We ran r2SCAN on anhydrite-type sodium perchlorate and found that its shear modulus is 12.7 GPa and its Young's modulus is 33 GPa. We ran r²SCAN+rVV10 on CsAgZrSe3 (space group Cmcm) and found that its formation energy is -1.3 eV per atom. We ran PBEsol+DMFT at 1200 K on La2AlVO6 (space group P21/c) (double counting: following, kelvin: 1200) and found that its magnetic ions' share of the states at the poorer edge of the gap by DMFT, taken as 0 if there is no gap or a wide band sets it is 84 %. We ran PBE on KCrVF6 (space group F-43m) and found that its largest atomic moment is 2.23 μB, its magnetisation is 0.00 T and its lead of parallel spins over the best other order is -89 meV per magnetic atom. We ran r2SCAN on U4Ru7Ge6 (space group Im-3m) and found that its largest atomic moment is 1.87 μB, its magnetisation is 0.27 T, its size of the spin polarisation at Fermi level is 60 % and its lead of parallel spins over the best other order is 25 meV per magnetic atom. We ran r2SCAN on Ca3In2Te4 (space group R-3m) and found that its formation energy is -1.3 eV per atom. We ran r2SCAN on NaLa2RuO6 (space group P21/c) and found that its formation energy is -2.6 eV per atom. When Mg3CoO4 (space group Pm-3m) is calculated with r2SCAN, the density is 4.35 g/cm³ and the cohesive energy is 5.15 eV/atom. We ran r2SCAN on Sc3As2 (space group R-3) and found that its volume is 20 Å³ per atom. As measured, Sc3As2 (Pnma) has a volume of 20.49 Å³/atom (diffraction). When LaY3P4 (space group R-3m) is calculated with r²SCAN+rVV10, the density is 4.52 g/cm³, the energy above competing phases is 119 meV/atom, the cohesive energy is 5.68 eV/atom and the states at Fermi level is 0.05 per eV per atom. We ran r²SCAN+U on double perovskite barium manganese tungstate and found that its density is 7.28 g/cm³ and its energy above competing phases is -59 meV/atom. We ran HSE06+D3 on Bi2NbO5Cl (space group Cm) and found that its net magnetic moment is 0.0 μB per atom. When AlSbTe (space group Ima2) is calculated with r²SCANh, the formation energy is -0.4 eV per atom. When KLiSc2Te4 (space group R-3m) is calculated with r²SCAN+rVV10, the volume is 29 Å³ per atom. When Pd4Ge (space group I4/m) is calculated with PBE, the volume is 15 Å³ per atom. When BaAu2O4 (space group Fmmm) is calculated with r2SCAN, the net magnetic moment is 0.0 μB per atom.